monoclinic WAs2 (tungsten diarsenide) in C2/m by DFT (r2SCAN) => lattice parameter along the a axis 9.072 angstrom, lattice constant b 3.349 angstrom, unit-cell edge length c 7.715 angstrom, cell angle beta (conventional cell) 119.4 ° [experiment: a = 9.079, b = 3.318, c = 7.692 Å (on the paper's own axes)]
tetragonal MnRu4FeGa2 in P4/mmm, Si_Ga center (site 1 of 2), site fraction 1/8 by DFT (r2SCAN) => lattice parameter along the a axis 4.203 angstrom, unit-cell edge length c 5.946 angstrom, avg. dopant–NN distance (8 neighbors) 2.517 angstrom, atomic volume change ΔΩ/Ω_0 -0.494 %